HfMg₂ (space group #227)
functional: r2SCAN+rVV10
electronic DOS in a window of about ±0.2 eV centered on the Fermi energy: 1.443 states/eV per atom

alpha-Si₃N₄, (112̄0) biaxial strain, ε = +1.5%
functional: PBEsol
electron effective mass m*: 0.68 mₑ
experiment: Si3N4 (amorphous): electron mass 0.5 m_e (film, approximate value)

YbC₆ (space group #194)
functional: MACE-MPA-0 (machine-learned potential)
atomic volume: 10.1 Å^3/atom

HfSnO₄ (space group #65)
functional: vdW-DF
calculated E_g^dir: 1.790 eV

SiC (space group Imm2)
functional: PBE
electron effective mass m*: 0.64 mₑ
experiment: SiC (α, P63mc): electron mass 0.6 m_e (averaged effective mass)

ordered Ba₀.₅Sr₀.₅RuO₃ (space group #38), (010) biaxial strain, ε = +1%
functional: rSCAN
electronic DOS in a window of about ±0.2 eV centered on the Fermi energy: 0.566 states/eV per atom

La₃TiAl₂O₉ (space group #65)
functional: PBEsol
magnetic moment per atom: 0.06 μ_B/atom

NiO (space group #131), +1% uniaxial strain parallel to [100]
functional: PBEsol
length of lattice vector c: 4.943 Å
mass density: 6.428 g/cc
average nearest-neighbor distance ⟨d_NN⟩: 1.864 Å
minimum distance from Ni to its nearest neighbors: 1.862 Å
distance from nickel to the furthest atom in its first coordination sphere: 1.869 Å
average lateral strain: -0.234 %
experiment: unstrained NiO (NaCl type, Fm-3m): density 6.8 g/cm³ (pycnometry)

GaGe₂SbS₅, two-dimensional structure
functional: r2SCAN
remark: doubtful
electron affinity χ: 4.38 eV

ZnSiSe3 (space group R3c), on the lattice of ZnSiS3
functional: PBE
average nearest-neighbor distance ⟨d_NN⟩: 2.334 Å
⟨d⟩ from the Se site to its 4 NNs: 2.431 Å

Be2RuPt (space group P4/mmm)
functional: r2SCAN+rVV10
electronic DOS in a window of about ±0.2 eV centered on the Fermi energy: 0.575 states/eV per atom
mean carrier speed at the Fermi energy: 5.142 10⁵ m/s

RuSe₂ (space group #58), -2.4% uniaxial strain parallel to [010]
functional: PBEsol
min. optical phonon freq. at Γ (imag. as negative): 125.3 cm^-1

NaCl-type ZrS
functional: PET-OMAD-S (machine-learned potential)
v_L (polycrystal): 5.752 km/s
transverse elastic wave velocity in the polycrystal: 2.779 km/s
θ_D from elastic constants: 360.1 K

β-quartz GeO₂ (space group #180), at 4 GPa
functional: PET-OMAD-S (machine-learned potential)
atomic volume: 15.7 Å^3/atom
experiment: GeO2 (P42/mnm) at ambient pressure: volume 9.20 Å³/atom (diffraction)

TaV₂MoCN₃ (space group #156)
functional: SevenNet-l3i5 (machine-learned potential)
min. optical phonon freq. at Γ (imag. as negative): 57.62 cm^-1

MgO (space group #123)
functional: rev-vdW-DF2
atomic volume: 16.1 Å^3/atom
experiment: MgO (Fm-3m): volume 9.33 Å³/atom (298 K, diffraction)